Computed values

r²SCAN+D3(BJ) predicts that BiSbOS2 (P4/nmm) (-3% biaxial strain in the (001) plane) has a volume of 20 Å³/atom. PET-MAD-S 1.6 (machine-learned potential) gives rock salt SnTe (Fm-3m, cubic) a volume of 33 Å³/atom. In the lab, it shows a volume of 31.55 Å³/atom (diffraction). PET-OMat-S (machine-learned potential) gives Hf3Zr3AuSn (R3) a volume of 21 Å³/atom. DFT-PBEsol predicts that isoferroplatinum (FePt3) (+3% strain applied along the [110] axis) (remark: not the ground state) has a volume of 14 Å³/atom. Measurements on unstrained FePt3 (Pm-3m) find a volume of 14.42 Å³/atom (diffraction). Stillinger-Weber (force field) gives Hg4TeS3 (P-43m) a volume of 27 Å³/atom. PET-MAD-S 1.6 (machine-learned potential) predicts that HfSiO4 (P-42_1m, tetragonal) has a volume of 10 Å³/atom. Experiment gives HfSiO4 (I41/amd) a volume of 10.73 Å³/atom (diffraction). MACE-MPA-0 (machine-learned potential) predicts that CuPt4 (I4/m, tetragonal) has a volume of 15 Å³/atom. DFT-r2SCAN gives La2Ga2TeSe3 (Pm, monoclinic) a volume of 26 Å³/atom. DFT-r2SCAN predicts that ordered InTe0.5S0.5 (Pmn2_1, orthorhombic) has a volume of 30 Å³/atom. DFT-HSE06 predicts that Sc6Bi2SbS3 (C2/m, monoclinic) has a volume of 21 Å³/atom. PET-MAD-S 1.6 (machine-learned potential) gives InGa2AlSb4 (R3m, rhombohedral) a volume of 31 Å³/atom. DFT-PBEsol predicts that MgZn5Se6 (P3m1, trigonal) has a volume of 23 Å³/atom. SCAN gives WPt2 (I4/mmm, tetragonal) a volume of 15 Å³/atom. r²SCAN+D3(BJ)-ATM predicts that Sc2In2AlN5 (R3m, rhombohedral) has a volume of 11 Å³/atom. DFT-HSE06 predicts that Hf3Nb5Ru4 (I4/mmm) has a volume of 17 Å³/atom. PET-MAD-S 1.6 (machine-learned potential) predicts that elpasolite-type NaK2GaF6 (Fm-3m) has a volume of 14 Å³/atom.